DFT results

formula  space group  system  theory  result  measured
chromium aluminum carbide MAX phase  P6$_3$/mmc  -  r²SCAN  net spin moment 0.00 μB per atom  -
Mg4ZnSe5  R3m  -  AMSET without the carriers' screening of phonons (r2SCAN's bands fitted to HSE06's, with spin-orbit coupling)  AMSET-calculated electron mobility μ$_e$ at 600 K 61 cm²/Vs; (S²σ)_max (n-type, T = 600 K, AMSET) 2.5 μW/(cm K²); AMSET-predicted Seebeck coefficient α at 600 K for 10¹⁹ cm⁻³ electron doping -185 μV K⁻¹; peak n-type ZT at 600 K with an assumed lattice thermal conductivity 0.14; AMSET electron mobility along the second-best axis at 600 K 72 cm²/Vs; intrinsic electron–polar-phonon scattering rate at 600 K 125.7 per ps  -
Pd13Te2  P-1  -  r²SCAN  formation energy per atom -0.15 eV/atom  -
As$_2$Ba$_2$O$_8$Pd  C2/m  -  AMSET (on r2SCAN's bands)  μ$_n$ (photodiode) 1.7 cm²/Vs; mobility μ$_p$ of holes in the photodiode material 0.6 cm²/Vs  -
Ba$_2$KNb$_3$O$_9$  P$\bar{3}$m1  -  r2SCAN, from the Fermi surface  average plasma frequency ω$_p$ 3.75 eV  -
MoN$_2$Y  Pnma  temperature: 300, mass of: Mo, mass: 183.8  Boltzmann equation in r2SCAN, with Mo's mass set to 183.8  mean relative phonon linewidth at 300 K (BTE, r2SCAN, one element's mass changed) 0.53 %; coherence fraction κ$_C$/(κ$_P$ + κ$_C$) at 300 K from r2SCAN BTE calculations with one element's mass modified 1.03 %; four-phonon contribution to the total scattering rate of heat-carrying phonons at 300 K with one element's mass modified (BTE, r2SCAN) 2.1 %; mean free path above which phonons carry half of the heat at 300 K (Boltzmann transport equation, r²SCAN, altered mass for one element) 53.9 nm  -
spinel-type AlFe$_2$O$_4$  -  -  r2SCAN+U  average volume per atom 10.2 Å^3/atom  -
As$_2$Ga$_2$O$_7$Sr  Pnma  -  r²SCAN  formation energy per atom -2.00 eV/atom  -
Ge$_2$O$_{12}$Y$_5$  C2/m  -  r²SCAN  reflectance contrast between polarisations at 555 nm 4 points  -
CdMg$_2$Te$_3$  Imm2  -  HSE  calculated E$_{gap}$ 2.69 eV  -
As$_2$GaK$_2$Na  Ibam  -  r2SCANh  net spin moment 0.00 μB per atom  -
Ba$_4$In$_2$O$_8$  P4/mmm  -  r2SCAN+rVV10  net spin moment 0.00 μB per atom  -
In$_2$MgO$_6$Sn  R3  -  r²SCAN  average volume per atom 12.0 Å^3/atom  -
orthorhombic perovskite lanthanum gallate  -  wavelength: 589  HSE06 with independent particles, at long wavelengths  independent-particle refractive index n(λ → ∞) from the HSE06 band structure 2.02; Δn(ω→0) (IPA on HSE06 bands) 0.024  -
TaMn3  Fm-3m  -  r²SCAN  modulus of rigidity (G) 66 GPa; tensile modulus 165 GPa  -
CaCdSe$_2$  P4/nmm  -  r2SCAN+rVV10  net spin moment 0.00 μB per atom  -
Bi$_5$O$_{12}$Sr$_3$  Ia$\bar{3}$d  -  r²SCAN  average volume per atom 17.2 Å^3/atom  -
Hf$_2$Ni$_2$P$_3$  C2/m  (20$\bar{3}$) face, NM calculation  r²SCAN  work function 3.83 eV  -
tetragonal Nb4BaO5F  P4/mmm  -  r²SCAN  phonon mean free path at 50% cumulative lattice thermal conductivity at 300 K (BTE, r2SCAN) 15.6 nm; 4-phonon to total scattering rate ratio for heat-carrying modes (phonon BTE, r2SCAN, 300 K) 13.6 %  -
LaSSe  P2$_1$/c  (112) face  r2SCAN+rVV10  surface energy γ 0.76 J m⁻²  -
B$_3$Ba$_3$ClO$_9$Pb$_2$  C222$_1$  -  r2SCAN, static, by perturbation theory  max. static d$_{eff}$ (all polarizations parallel) 1.12 pm/V; static powder d$_{eff}$ 0.82 pm/V  -
Al$_7$Cu$_{16}$Tm$_6$  Fm$\bar{3}$m  -  r²SCAN  compression modulus 108 GPa  -
α-Si3N4  P31c  temperature: 300  GGA-PBEsol  κ$_L$ in the highest-conductivity direction (BTE, PBEsol, 300 K) 142.81 W/m·K; average κ$_L$ at 300 K without isotope scattering (PBEsol, phonon BTE) 122.40 W/m·K; relative contribution of four-phonon processes to the scattering of heat-carrying modes at 300 K, from the Boltzmann transport equation with the PBEsol functional 1.8 %; mean free path at which the normalised cumulative κ$_{ph}$ reaches 0.5 at 300 K in PBEsol BTE calculations 535.2 nm; κ$_{lat}$ (a axis, 300 K, PBEsol BTE) 108.28 W/m·K; κ$_L$ along b at 300 K (BTE, PBEsol) 108.28 W/m·K  thermal conductivity = 59 W/(m K) (300 K)
Al3CrO6  R3  -  r²SCAN  d$_{33}$,max 1.4 pC/N; largest e$_{33}$ over all crystal orientations 0.50 C/m2; maximum e$_{31}$,f 0.31 C/m2; piezoelectric d coefficient for hydrostatic loading 1.29 pC/N; lowest principal piezoelectric d coefficient (E ∥ polar axis) 0.2 pC/N; maximum shear piezoelectric coefficient 2.5 pC/N  -
orthorhombic thulium nickel silicide Tm6Ni2Si  Immm  -  r²SCAN  photon-energy span of the hyperbolic band 0.00 eV; chroma 2; L* 78; redness (a*) 1; b* color value (+ yellow, − blue) 2; minimum plasma energy over polarizations 1.73 eV  -
scheelite-type CaMoO4  I41/a  -  HSE  formation energy per atom -2.55 eV/atom  formation enthalpy = -1546 kJ/mol (tetragonal, 298 K)
GaO$_6$SbSr$_2$  R$\bar{3}$  -  r²SCAN  formation energy per atom -2.47 eV/atom  -
GdMoO5  P21/c  -  r²SCAN  TD-DFT optical penetration depth δ$_p$ at λ = 30.4 nm 16.3 nm; TD-DFT optical penetration depth δ$_p$ at λ = 58.4 nm 11.9 nm; R(30.4 nm) from TDDFT 0.96 %; R(58.4 nm) from TDDFT 3.76 %  -
DySbTe$_3$  R3m  -  r2SCAN+rVV10  modulus of rigidity (G) 21 GPa; tensile modulus 51 GPa  -
Cr4GaAlC2  P-6m2  (10-11) surface  r²SCAN  surface energy γ 1.98 J m⁻²  -
InMn$_2$Ti$_3$  P4/mmm  -  r²SCAN  plasma frequency anisotropy ω$_p$,mid/ω$_p$,max along the principal axes 1; solar absorption efficiency of a flat surface 43 %; visible light transmittance of a film 10 nm thick 11 %; plasmonic FOM (−Re ε/Im ε) at 633 nm 0.00; reflectance R at λ = 633 nm 57 %; reflectance contrast between polarisations at 633 nm 4 points  -
TiW$_5$  Cmmm  -  r2SCAN+D4  average volume per atom 15.7 Å^3/atom  -